{"formula": "SiGe2N4", "sg": "P21/m", "xc": "GGA-PBEsol", "hole mass (harmonic mean over directions) [m_e]": 1.357}
{"formula": "Mo3ZnLa2O10", "sg": "I-4m2, tetragonal", "xc": "TPSS", "density of states within about 0.4 eV of the Fermi level [states/eV per atom]": 0.441, "spin polarisation near the Fermi level [%]": 28.74, "largest spin moment on one atom [μB]": 0.687}
{"formula": "ZnMn2CdSe4", "sg": "Pm, monoclinic", "xc": "MACE-MPA-0 (machine-learned potential)", "remark": "not the ground state", "shear modulus (Hill average) [GPa]": 14.96, "Young's modulus (Hill average) [GPa]": 40.40}
{"formula": "Co4InBi", "sg": "P-6m2", "case": "at 3 GPa", "xc": "vdW-DF-cx", "net magnetic moment [μB/atom]": 0.49}
{"formula": "spinel Sn3N4", "sg": "Fd-3m", "xc": "GGA-PBE", "shear modulus (Hill average) [GPa]": 93.63, "Young's modulus (Hill average) [GPa]": 234.8, "elastic constant C11 [GPa]": 241.6, "elastic constant C12 [GPa]": 117.9, "elastic constant C44 [GPa]": 123.6, "measured": "shear modulus 64 GPa (γ, spinel, nanoindentation)"}
{"formula": "Sn2NiLiO6", "sg": "C2/c, monoclinic", "xc": "r2SCAN meta-GGA", "net magnetic moment [μB/atom]": 0.10}
{"formula": "In3AlO6", "sg": "R32, rhombohedral", "case": "R3-ordered, unlike-pair fraction 38%", "xc": "DFT-LDA", "volume [Å³/atom]": 11.3}
{"formula": "yttrium orthocobaltite", "sg": "R-3c, rhombohedral", "xc": "TPSS", "remark": "doubtful", "hole mass (harmonic mean over directions) [m_e]": 2.600}
{"formula": "Sn2MoS6", "sg": "C2/m, monoclinic", "case": "uniaxial strain ε = +1% along [100]", "xc": "r2SCAN+rVV10", "net magnetic moment [μB/atom]": 0.18}
{"formula": "VWCrN3", "sg": "P3m1", "case": "on the lattice of TaWCrN3", "xc": "r2SCAN meta-GGA", "computed band gap [eV]": 0.00}
{"formula": "wurtzite indium mononitride", "sg": "P6_3mc, hexagonal", "xc": "GGA-PBE", "remark": "without LO-TO splitting", "highest zone-center phonon frequency [cm-1]": 544, "measured": "InN (F-43m): highest zone-centre phonon 457 cm⁻¹ (film, Raman scattering)"}
{"formula": "GaInSe2", "case": "sheet", "xc": "r2SCAN meta-GGA", "computed band gap [eV]": 1.91}